Experimentally, AgInTe2 (I-42d) has a volume of 33.02 Å³/atom (diffraction). silver indium telluride (I4̄2d, tetragonal) was studied in r2SCAN, where its volume per atom equals 34.1 Å^3/atom.
Lu₂RuP (Amm2, orthorhombic) was studied in LDA, where its volume per atom equals 18.4 Å^3/atom.
K₂MnI₅Br (I4mm, tetragonal) was studied in HSE06, where its volume per atom equals 39.2 Å^3/atom.
Within SevenNet-l3i5+D3(BJ) (machine-learned potential), LaHBrI (R3m) (at 2 GPa) is found to have a volume per atom of 25.5 Å^3/atom.
Ca₄SSe₂Te (P4̄m2, tetragonal) was studied in PET-OMAD-S (machine-learned potential), where its volume per atom equals 31.6 Å^3/atom.
Within PBEsol, PdCuZnAl (F4̄3m, cubic) is found to have a volume per atom of 13.3 Å^3/atom.
Co₃SiAl₂ (P4/mmm, tetragonal) was studied in PBEsol, where its volume per atom equals 11.0 Å^3/atom.
Within revTPSS, SrHgAsH (P3m1, trigonal) is found to have a volume per atom of 21.1 Å^3/atom.
fluorine (I4/m, tetragonal) (at 2 GPa) was studied in PET-OMat-S+D3(BJ) (machine-learned potential), where its volume per atom equals 13.8 Å^3/atom.
Within PBEsol, Pd₃AgCu₂ (P4/mmm, tetragonal) is found to have a volume per atom of 13.9 Å^3/atom.
Ta₂VSi₆ (C222, orthorhombic) was studied in r2SCAN, where its volume per atom equals 13.8 Å^3/atom.
Within SG4, Ti₂Mo₂C₃ (C2/m, monoclinic) is found to have a volume per atom of 11.1 Å^3/atom.
Within PBEsol, Zr₆IrPd (I4/mmm, tetragonal) is found to have a volume per atom of 19.8 Å^3/atom.
Within r2SCAN, RhNi₂Sn (P4/mmm, tetragonal) is found to have a volume per atom of 13.6 Å^3/atom.
Within r2SCAN, lithium potassium tungstate (I4̄, tetragonal) is found to have a volume per atom of 17.0 Å^3/atom.
Within HSE06, Sc₄Ir₂Pt (R3̄m, rhombohedral) is found to have a volume per atom of 18.8 Å^3/atom.
Within PET-OMat-S (machine-learned potential), Sr₄AsI₅ (C2/m, monoclinic) is found to have a volume per atom of 43.6 Å^3/atom.
Within r2SCAN, Ti₂WRh (P4/mmm, tetragonal) is found to have a volume per atom of 15.3 Å^3/atom.
Within r2SCAN, CaIn3Pd4 (Im-3m) is found to have a volume per atom of 18.2 Å^3/atom.
Within MS-B86bl, antiperovskite Mg3NAs (Pm-3m) is found to have a volume per atom of 15.2 Å^3/atom.
As measured, BaTiO3 (P4mm) has a volume of 12.81 Å³/atom (298 K, diffraction). tetragonal perovskite barium titanate was studied in MACE-MPA-0 (machine-learned potential), where its volume per atom equals 13.4 Å^3/atom.
Within PET-MAD-S 1.6 (machine-learned potential), LuHfZr₂N (P4/mmm, tetragonal) is found to have a volume per atom of 19.3 Å^3/atom.
AgAlSTe (Cc, monoclinic) was studied in r2SCAN, where its volume per atom equals 25.6 Å^3/atom.
Within r2SCAN+rVV10, Ge3SiO8 (Immm) is found to have a volume per atom of 8.9 Å^3/atom.